Simulation summary

Crystal	Space group	System	Functional	Remark	ΔEf [eV per atom]	measured
tetragonal SnCuO2	P4mm	two-dimensional structure, 1 layer thick	SevenNet-0 (machine-learned potential)	doubtful: it includes the strain energy of another functional's geometry	-0.89	-
monoclinic ScIn3Al2N6	Cm	-	GGA-PBE	-	-0.74	-
tetragonal LiAg	I4_1/amd	-	PBE+D4	doubtful: it includes the strain energy of another functional's geometry	-0.10	-
monoclinic SnGe2STe2	Cm	-	WC	doubtful: it includes the strain energy of another functional's geometry	-0.23	-
rhombohedral Ga2O3	R-3	-	MACE-MPA-0+D3(BJ) (machine-learned potential)	-	-2.01	Ga2O3 (C2/m): formation enthalpy = -1089 kJ/mol (298 K, Kubaschewski thermochemical tables)
AlGaO3	Cm	-	LDA	doubtful: it includes the strain energy of another functional's geometry	-2.73	-
monoclinic TaAsP	C2/m	-	GGA-PBE	-	-0.57	-
orthorhombic GaAl5As6	Pmm2	-	GGA-PBE	-	-0.46	-
trigonal HfTe2	P-3m1	two-dimensional structure, 1 layer thick	SCAN	doubtful: it includes the strain energy of another functional's geometry	-0.85	-
hexagonal LiY3S3TeSe	P-6	-	LDA	-	-1.41	-
rhombohedral Sc2O3	R-3	-	PW91	doubtful: it includes the strain energy of another functional's geometry	-3.53	Sc2O3 (Ia-3): formation enthalpy = -455.4 kcal/mol (298 K)
orthorhombic Zr3ScB2C4	Amm2	-	r²SCAN	-	-0.79	-
orthorhombic ordered Al0.5In1.5SbBi	Fmm2	two-dimensional structure, 1 layer thick	PBE+D3(BJ)	-	0.28	-
tetragonal Rb2HfI5Cl	I4mm	-	SevenNet-0 (machine-learned potential)	-	-1.49	-
orthorhombic HfPtSi2	Pmn2_1	-	GGA-PBE	-	-0.61	-
orthorhombic ordered Ba0.2Sr0.8O	Immm	-	MACE-MPA-0+D3(BJ) (machine-learned potential)	-	-2.92	-
ZrNi4As2	P42/mnm	-	GGA-PBE	doubtful: it includes the strain energy of another functional's geometry	-0.50	-
monoclinic Cu5Al	P2/m	-	GGA-PBE	-	-0.09	-
monoclinic ordered Sb2Se1.5Te1.5	C2/m	-	LDA	doubtful: it includes the strain energy of another functional's geometry	-0.16	-
trigonal Cd3Mg3S4Se2	P3m1	-	GGA-PBEsol	-	-0.96	-
orthorhombic AlNbO4	Cmc2_1	-	r²SCAN+rVV10	doubtful: it includes the strain energy of another functional's geometry	-2.84	-
CdBi2O6	Pmn21	-	GGA-PBE	-	-0.78	-
monoclinic In3Al3P2Sb4	Cm	-	r²SCAN	doubtful: it includes the strain energy of another functional's geometry	-0.24	-
LaOBiS2	-	two-dimensional structure	MACE-MPA-0 (machine-learned potential)	-	-1.80	-